Calculated properties

According to r²SCAN, CdInGaTe$_{4}$ [I$\bar{4}$] has a cell volume per atom of 35 Å3/atom.
At the r²SCAN level, Ca2MgAg [Fm-3m] shows a cell volume per atom of 28 Å3/atom.
According to r2SCAN+rVV10, Cs$_{4}$I$_{3}$Cl [Pmmm] has a magnetic moment of 0.0 Bohr magnetons per atom.
At the r²SCAN level, HfH2 [Pnma] shows a cell volume per atom of 8 Å3/atom. When HfH2 (I4/mmm) is measured, the volume is 8.79 Å³/atom (diffraction).
At the r²SCAN level, Sr3Cr2O5 [Immm] shows a cell volume per atom of 14 Å3/atom.
According to r2SCAN+rVV10, CsBeAlAs$_{2}$ [I$\bar{4}$m2] has a cell volume per atom of 24 Å3/atom.
At the HSE06 level, PI$_{4}$Br [P$\bar{4}$3m] shows a calculated smallest direct band-gap energy E$_{g}$,dir of 2.50 eV.
At the PBE level, RbIF$_{6}$ [R$\bar{3}$] shows a magnetic moment of 0.0 Bohr magnetons per atom.